First-principles data

Calculations on Ga₂Ge₄LiMn₆ (P6/mmm, #191) (double counting: fixed, kelvin: 600) with PBEsol+DMFT at 600 K with a fixed double counting yield a spectral weight on magnetic ions normalised to the total at the poorer edge of the DMFT energy gap, assigned 0 if there is no gap or a broad band sets it of 0.0 %. Experimentally, Li2Se (Fm-3m) has a volume of 18.05 Å³/atom (diffraction). Calculations on antifluorite Li2Se (Fm-3m) with r²SCANh yield a V/N of 17.9 Å³ per atom. Calculations on LaLiPtSn (F4̄3m, #216) with DFT (PBE) yield a ρ_calc of 9.00 g cm⁻³, a formation energy ΔE_cp relative to the most competing phases of 29 meV/atom and an atomisation energy per atom of 4.47 eV atom⁻¹. With r²SCAN+U, we obtain for AlCrWO6 (P42nm) a V/N of 10.0 Å³ per atom. Calculations on CsFeF4 (I-42m) with HSE06 hybrid DFT yield a calculated E_g of 5.92 eV. Calculations on BeGaSc (P6₃/mmc, #194) with r2SCAN meta-GGA yield a shear modulus of 86.7 GPa and a Young's modulus of 200 GPa. With r2SCAN meta-GGA, we obtain for STe₂Zn₃ (I4̄m2, #119) a r2SCAN electronic dielectric constant of 7.15. Calculations on La2AgH2 (I4/mmm) with r²SCAN+D3 yield a V/N of 19.9 Å³ per atom. Calculations on CoK₂P₂ (Cmcm, #63) with r2SCAN meta-GGA (remark: the magnetic order is undecided) yield a maximum atomic magnetic moment μ_max of 1.12 Bohr magnetons, a saturation magnetization of 0.10 T, a spin polarization ratio at the Fermi energy (absolute value) of 100 % and an energy change from FM to the most stable non-FM ordering of 0.0 meV per magnetic atom. With DFT (PBE), we obtain for F₆NbRb (Fm3̄m, #225) a heat of formation of -3.19 eV atom⁻¹. Calculations on Ca₂NbO₆Y (P2₁/c, #14) with HSE06 hybrid DFT yield a calculated smallest direct gap of 5.11 eV. With r2SCAN meta-GGA, we obtain for B₄HfMn (Pbam, #55) a ρ_calc of 8.74 g cm⁻³, a formation energy ΔE_cp relative to the most competing phases of 32 meV/atom, an atomisation energy per atom of 6.40 eV atom⁻¹ and a DOS(E_F) of 0.23 per eV per atom. With DFT (PBE), we obtain for PbSeS12 (Cm) a heat of formation of 0.02 eV atom⁻¹. With r2SCAN meta-GGA, we obtain for CuGe₂P₃ (Imm2, #44) a total magnetic moment per atom of 0.00 μB/atom. With r2SCAN meta-GGA, we obtain for CsCu₃O₄ (P4/mmm, #123) a ρ_calc of 4.46 g cm⁻³ and an atomisation energy per atom of 3.88 eV atom⁻¹. Calculations on CSSc₂ (R3̄m, #166) with r²SCAN+rVV10 yield a ρ_calc of 3.67 g cm⁻³, a formation energy ΔE_cp relative to the most competing phases of -63 meV/atom and an atomisation energy per atom of 6.39 eV atom⁻¹. Calculations on Ba₄Fe₃HfO₁₂ (Cm, #8) with HSE06 hybrid DFT yield a maximum atomic magnetic moment μ_max of 3.18 Bohr magnetons and a saturation magnetization of 0.00 T. With HSE06 hybrid DFT, we obtain for Rb2TiVF6 (C2/m) a maximum atomic magnetic moment μ_max of 2.20 Bohr magnetons and a saturation magnetization of 0.07 T. With optB86b-vdW, we obtain for BaPdSe₃Zr (Cmcm, #63) a heat of formation of -1.42 eV atom⁻¹. With r²SCAN+U, we obtain for Co₂LiO₄ (C2/c, #15) a maximum spin polarization of the current over all directions of 0.0 %, a maximal altermagnetic spin-splitting energy of 0.00 eV, an average altermagnetic (AM) splitting of opposite-spin bands of 0.000 eV and a stabilization energy of the best altermagnetic state over the best non-altermagnetic state of -3.2 meV per magnetic atom. Calculations on Ag₃CuF₆ (I4/m, #87) with r2SCAN meta-GGA yield a maximum atomic magnetic moment μ_max of 1.05 Bohr magnetons, a saturation magnetization of 0.00 T and an energy change from FM to the most stable non-FM ordering of -31 meV per magnetic atom. With DFT (PBE), we obtain for Ni₁₇Y₂ (R3̄m, #166) a V/N of 12.6 Å³ per atom. Calculations on Mg₂O₆VW (P1, #1) with r²SCAN+U yield a total magnetic moment per atom of 0.30 μB/atom. Calculations on AsLa₄Te₃ (P6₃/mmc, #194) with r2SCAN meta-GGA yield a shear modulus of 30 GPa and a Young's modulus of 77 GPa. With HSE06 hybrid DFT, we obtain for C₂CuNaO₄ (P1̄, #2) a heat of formation of -1.22 eV atom⁻¹. Calculations on antiperovskite NTi₃Tl with r2SCAN meta-GGA yield a total magnetic moment per atom of 0.00 μB/atom. Calculations on ScFeSi (Pnma) (no spin) with r2SCAN meta-GGA yield a heat of formation of -0.52 eV atom⁻¹. Calculations on Co₃FeY₂ (R3̄m, #166) with r2SCAN meta-GGA yield a total magnetic moment per atom of 0.83 μB/atom. Calculations on CoO₃Sc (Pnma, #62) with DFT (PBE) yield a total magnetic moment per atom of 0.00 μB/atom. With LAK, we obtain for MgP₂Sr₂ (Cmc2₁, #36) a V/N of 27.2 Å³ per atom. With diffusion Monte Carlo on cohesion (with LDA's fixed nodes, against r²SCAN), we obtain for ordered Be₃As₁.₅P₀.₅ (P4₂/nmc, #137) a diffusion Monte Carlo correction to the cohesive energy of -0.28 eV atom⁻¹. Calculations on ClCoI (I2₁2₁2₁, #24) with r2SCAN meta-GGA yield a maximum atomic magnetic moment μ_max of 2.40 Bohr magnetons, a saturation magnetization of 0.00 T and an energy change from FM to the most stable non-FM ordering of -37 meV per magnetic atom.